Calculated properties

Crystal & Symmetry & experimental value & Theory & Volume [Å3/atom] \\
\hline
LiPtAl2 & Fm-3m & volume 13.44 Å³/atom (diffraction) & PET-OMAD-S (machine-learned potential) & 14 \\
Pd4Ag4AlGa & Cmmm, orthorhombic & - & HSE06 & 16 \\